Simulation summary

Task: estimate the rev-vdW-DF2 result for HfSSe3Ta (space group Pm, #6).
Answer: formation enthalpy -1.14 eV atom⁻¹

Q: What does r2SCAN meta-GGA give for ZrPd2Sb (space group P63/mmc)?
A: The N(E) within ~0.4 eV of EF is 0.516 states/eV per atom.

Task: estimate the r2SCAN+D3(BJ) result for a neutral F vacancy (V_{F}) in Cl2F2PdRb2 (space group Pmm2, #25) (28-atom simulation cell).
Answer: cell spin magnetic moment 1 Bohr magnetons and largest single-site spin moment (m_max) 0.560 Bohr magnetons

Task: estimate the MACE-MPA-0 (machine-learned potential) result for SrLa5Ag6 (space group Cmmm).
Answer: V/N 28.4 Å3/atom

Task: estimate the r2SCAN meta-GGA result for Al2CoFe(110) (space group Fm-3m, #225) (slab thickness = 4.0 Å).
Answer: N(E) within ~0.2 eV of EF 0.688 states/eV per atom, spin polarization around the Fermi energy -52.29 % and largest single-site spin moment (m_max) 2.757 Bohr magnetons

Task: estimate the r2SCAN+rVV10 result for the (10-10) surface of Nb2V3Al (space group P63/mmc) (8.4 Å film).
Answer: N(E) within ~0.2 eV of EF 1.133 states/eV per atom

Task: estimate the r2SCAN meta-GGA result for a substitutional As impurity at the Se site (As_{Se}) (site 2 of 2) in ordered PbS0.25Se0.75 (space group P4/mmm, #123) (1/12 substitution) (remark: doubtful).
Answer: cell spin magnetic moment 0.262 Bohr magnetons and largest single-site spin moment (m_max) 0.054 Bohr magnetons

Task: estimate the PBEsol+D3(BJ) result for BiGa3(10-10) (space group P63/mmc, #194) (slab thickness = 11.4 Å).
Answer: theoretical electronic band gap 0.00 eV

Task: estimate the r2SCAN meta-GGA result for ordered GaP0.5Sb0.5(010) (space group C2/m, #12) (slab thickness = 3.7 Å) (remark: doubtful).
Answer: N(E) within ~0.2 eV of EF 0.244 states/eV per atom

Task: estimate the r2SCANh result for a substitutional S impurity at the O site (S_{O}) (site 1 of 3) in Ba2CuO7Si2 (space group P-421m, #113) (1/28 substitution) (remark: doubtful).
Answer: theoretical widest band gap in the vicinity of the Fermi level 2.573 eV

Q: What does rVV10 give for a substitutional Pb impurity at the Ta site (Pb_{Ta}) (site 2 of 2) in 6R-tantalum disulfide (1/8 substitution)?
A: The substitution energy is 4.58 eV.

Q: What does SCAN+rVV10 give for the (001) surface of ZnAs2 (space group P21/c) (11.7 Å film) (remark: doubtful: it includes the strain energy of another functional's geometry)?
A: The specific surface energy is 0.75 J/m2.

Q: What does DFT-LDA give for cobalt aluminide (space group P213, #198)?
A: The N(E) within ~0.4 eV of EF is 0.954 states/eV per atom.

Q: What does r2SCAN meta-GGA give for a (11-20) film of Gd2O3 (about 7 Å thick, with Sc for the outermost Gd)?
A: The net magnetization is 1.40 μB/atom.

Task: estimate the vdW-DF-cx result for La4N2O(11-20) (space group R-3m, #166) (slab thickness = 7.2 Å).
Answer: theoretical electronic band gap 0.00 eV

Q: What does PBE0 give for Bi substituting for Sn in SnAl4O7 (space group Pmn21) (1 in 4) (remark: doubtful: differences from other cells or methods may come from unequal k-meshes, smearings or other settings)?
A: The largest single-site spin moment (m_max) is 0.183 Bohr magnetons.

Q: What does r2SCAN+rVV10 give for Ti2Ir2Co2ZnAl (space group P-4m2)?
A: The N(E) within ~0.4 eV of EF is 0.324 states/eV per atom, the spin polarization around the Fermi energy is 59.61 % and the largest single-site spin moment (m_max) is 1.061 Bohr magnetons.

Q: What does HSEsol give for a substitutional Ti impurity at the Al site (Ti_{Al}) in AlO6Pb2Ta (space group Fm-3m, #225) (1/4 substitution) (remark: doubtful: the moment doesn't fit the electron count, so bands are partly filled on this k-mesh)?
A: The theoretical widest band gap in the vicinity of the Fermi level is 3.237 eV, the theoretical electronic gap between occupied and empty levels is 0.000 eV, the cell spin magnetic moment is 0.750 Bohr magnetons and the largest single-site spin moment (m_max) is 0.345 Bohr magnetons.

Task: estimate the r2SCAN+rVV10 result for the (110) surface of Ta2Ni3 (space group P4/nmm) (6.6 Å film).
Answer: work function φ 4.77 eV

Q: What does SG4 give for AsBiRu(010) (space group P21/c, #14) (slab thickness = 12.9 Å) (remark: doubtful: it includes the strain energy of another functional's geometry)?
A: The specific surface energy is 1.04 J/m2.

Q: What does HSE06 hybrid DFT give for the (10-11) surface of PtPd3Cu3 (space group R-3) (11.0 Å film)?
A: The theoretical electronic band gap is 0.00 eV.

Q: What does r2SCAN+SOC give for Ca3Pd4Sn2(010) (space group C2/m, #12) (slab thickness = 9.0 Å) (remark: doubtful)?
A: The N(E) within ~0.2 eV of EF is 0.575 states/eV per atom.

Task: estimate the DFT-LDA result for Ba5Ga(110) (space group P4/mmm, #123) (slab thickness = 8.8 Å) (remark: doubtful: it includes the strain energy of another functional's geometry).
Answer: specific surface energy 0.59 J/m2

When GaAs0.4P0.6 (alloy, F-43m) is measured, the band gap is 2.1 eV (300 K).
Q: What does HSE06 hybrid DFT give for Ga5P3As2 (space group Cm)?
A: The theoretical widest band gap in the vicinity of the Fermi level is 2.067 eV and the theoretical electronic gap between occupied and empty levels is 2.067 eV.